## Sr3Ca3HfO8 (space group C2/m, no. 12), under uniaxial strain of -1% in the [001] direction
CHGNet 0.3.0 (machine-learned potential) results
energy relative to the unstrained cell: 0.574 meV/atom
uniaxial stress, positive in tension: -1.132 GPa

## carbon dioxide-III, at 2 GPa
r²SCAN+D3(BJ) results
volume: 12 Å³/atom
measured: CO2 (Pa-3) at ambient pressure: volume 14.82 Å³/atom (150 K, diffraction)

## Zn3Pt2Ga4 (space group C2/m)
r²SCAN results
density of states within about 0.2 eV of the Fermi level: 0.288 states/eV per atom

## SrNi2O6 (space group P-31m, no. 162)
PET-OMat-S (machine-learned potential) results
volume: 13 Å³/atom

## C7H5BrS2 (space group P21, no. 4)
HSE06+D3(BJ) results
computed smallest direct gap: 2.133 eV
hole mass (harmonic mean over directions): 2.294 m_e

## HfO2 (hafnia) (space group P3121, no. 152)
WC results
remark: doubtful
hole mass (harmonic mean over directions): 1.855 m_e

## Ta3PdAu2Zn6 (space group Cmmm, no. 65)
PBEsol results
volume: 15 Å³/atom

## C4Cl3CoO4Ge (space group R3, no. 146)
LDA results
volume: 17 Å³/atom

## GaSeF (space group P63mc)
HSE06 results
computed band gap: 1.4 eV

## Rh3B2 (space group Imma, no. 74)
MACE-MPA-0 (machine-learned potential) results
volume: 12 Å³/atom

## Cd3Hg2STe4 (space group R3m)
vdW-DF3-opt2 results
volume: 34 Å³/atom

## AlBiO3 (space group C2/m, no. 12)
PBEsol results
elastic Debye temperature: 322.8 K

## Ti6Ge2Pt (space group P-62m)
WC results
density of states within about 0.2 eV of the Fermi level: 0.950 states/eV per atom

## MnO2 (manganese dioxide) (space group Pnnm, no. 58), (001) biaxial strain, ε = +1%
PBEsol results
lattice constant a: 4.381 Å
lattice constant b: 4.455 Å
lattice constant c: 2.812 Å
density: 5.261 g/cm³
mean distance to the nearest neighbour: 1.869 Å
shortest distance from Mn to its first shell of neighbours: 1.869 Å
measured: unstrained MnO2 (β, P42/mnm): density 5.03 g/cm³

## L10 CoPt (space group P4/mmm, no. 123), -2.25% biaxial strain in (001), no Poisson relaxation
HSE03 results
computed band gap: 0.0 eV
measured: unstrained CoPt (phase not stated): band gap 0 eV (metallic, no gap)

## Sc5Bi4Se (space group I4/mmm, no. 139)
SevenNet-0 (machine-learned potential) results
elastic constant C44: 13.32 GPa
Poisson's ratio (Hill average): 0.365
longitudinal speed of sound in a polycrystal: 3.445 km/s
transverse speed of sound in a polycrystal: 1.586 km/s
elastic Debye temperature: 178.8 K